Simulation summary

Within DFT (PBEsol), AgIrPt2 (space group C2/m) is found to have a calculated density of 18.99 g/cm³, a mean nearest-neighbour distance of 2.721 angstrom, a lattice parameter a of 9.144 angstrom, a lattice constant b of 2.744 angstrom, a c-axis lattice parameter of 4.881 angstrom and an interaxial angle β in the conventional cell of 99.65 °.

AsMnMoP (space group P3m1) was studied in DFT (PBEsol) (remark: not the ground state), where its calculated density equals 7.613 g/cm³, its mean nearest-neighbour distance equals 2.359 angstrom, its lattice parameter a equals 3.228 angstrom, its c-axis lattice parameter equals 6.205 angstrom and its average of the 6 shortest interatomic distances from the Mo site equals 2.503 angstrom.

Within DFT (PBE), MoO8Sb2Ta (space group I-4) is found to have a calculated density of 6.817 g/cm³, a mean nearest-neighbour distance of 1.960 angstrom, a lattice parameter a of 5.280 angstrom, a c-axis lattice parameter of 11.33 angstrom and an average of the 4 shortest interatomic distances from the Mo site of 1.856 angstrom.

MoZr5N6 (space group P-6m2) was studied in r2SCAN meta-GGA, where its calculated density equals 7.524 g/cm³, its mean nearest-neighbour distance equals 2.255 angstrom, its lattice parameter a equals 3.132 angstrom, its c-axis lattice parameter equals 16.52 angstrom and its average of the 6 shortest interatomic distances from the Mo site equals 2.214 angstrom.

Within DFT (PBEsol), BaO9Sr2Zr3 (space group P4/mmm) is found to have a calculated density of 5.656 g/cm³, a mean nearest-neighbour distance of 2.239 angstrom, a lattice parameter a of 4.150 angstrom, a c-axis lattice parameter of 12.45 angstrom and an average of the 6 shortest interatomic distances from the Zr site of 2.075 angstrom.

Within DFT (PBEsol), AlCd (space group Pm-3m) is found to have a calculated density of 5.839 g/cm³, a mean nearest-neighbour distance of 2.953 angstrom, a lattice parameter a of 3.410 angstrom and a minimum Cd–neighbor distance d_min of 2.953 angstrom.

Within DFT (PBE), rocksalt yttrium monosulfide (space group Fm-3m) is found to have a calculated density of 4.760 g/cm³, a mean nearest-neighbour distance of 2.763 angstrom, a lattice parameter a of 5.527 angstrom and an average of the 6 shortest interatomic distances from the Y site of 2.763 angstrom. Experimentally, it has a density of 4.95 g/cm³ (cubic, theoretical density) and a = 5.49 Å.

Within DFT (PBE), C2SiTi (space group P3m1) (P3m1 ordering, 38% unlike pairs) is found to have a calculated density of 3.514 g/cm³, a mean nearest-neighbour distance of 1.943 angstrom, a lattice parameter a of 3.196 angstrom and a c-axis lattice parameter of 21.37 angstrom.

TaZrW2 (space group P2/m) was studied in DFT (PBEsol), where its calculated density equals 15.43 g/cm³, its mean nearest-neighbour distance equals 2.792 angstrom, its lattice parameter a equals 2.822 angstrom, its lattice constant b equals 4.555 angstrom, its c-axis lattice parameter equals 5.430 angstrom and its interaxial angle β in the conventional cell equals 99.36 °.

Within DFT (PBEsol), HgNiO2 (space group P2_1/c) is found to have a calculated density of 9.544 g/cm³, a mean nearest-neighbour distance of 1.909 angstrom, a lattice parameter a of 5.105 angstrom, a lattice constant b of 4.026 angstrom, a c-axis lattice parameter of 5.162 angstrom and an interaxial angle β in the conventional cell of 107.2 °.

Zn4NSbBr2 (space group I-4m2) was studied in DFT (PBEsol), where its calculated density equals 6.044 g/cm³, its mean nearest-neighbour distance equals 2.358 angstrom, its lattice parameter a equals 5.028 angstrom, its c-axis lattice parameter equals 12.11 angstrom and its mean first-shell distance at the Zn site equals 2.464 angstrom.

Al6AsSb5 (space group Cm) was studied in r2SCAN meta-GGA, where its calculated density equals 4.126 g/cm³, its mean nearest-neighbour distance equals 2.606 angstrom, its lattice parameter a equals 18.76 angstrom, its lattice constant b equals 4.316 angstrom, its c-axis lattice parameter equals 8.637 angstrom and its interaxial angle β in the conventional cell equals 103.3 °.

CdCu4O5 (space group Cm) was studied in DFT (PBEsol), where its calculated density equals 6.277 g/cm³, its mean nearest-neighbour distance equals 1.952 angstrom, its lattice parameter a equals 10.91 angstrom, its lattice constant b equals 3.347 angstrom, its c-axis lattice parameter equals 7.923 angstrom and its interaxial angle β in the conventional cell equals 125.2 °.

Within DFT (PBEsol), BiNa2NbO6 (space group R-3) is found to have a calculated density of 5.904 g/cm³, a mean nearest-neighbour distance of 2.059 angstrom, a lattice parameter a of 5.594 angstrom, a c-axis lattice parameter of 13.82 angstrom and an average of the 3 shortest interatomic distances from the Na site of 2.333 angstrom.

Within DFT (PBE), Cr2O6RbY (space group P4/mmm) (antiferromagnetic order between adjacent (110) planes) is found to have a calculated density of 5.545 g/cm³ and a mean nearest-neighbour distance of 2.051 angstrom.

4H-germanium (space group P6_3/mmc) was studied in DFT (PBE), where its calculated density equals 5.033 g/cm³, its mean nearest-neighbour distance equals 2.492 angstrom, its lattice parameter a equals 4.072 angstrom, its c-axis lattice parameter equals 13.35 angstrom and its minimum Ge–neighbor distance d_min equals 2.489 angstrom. Experimentally, it has a = 3.99, c = 13.107 Å (4-layer polytype, powder X-ray diffraction refinement). Experimentally, Ge (diamond, Fd-3m) has a density of 5.35 g/cm³ (293 K).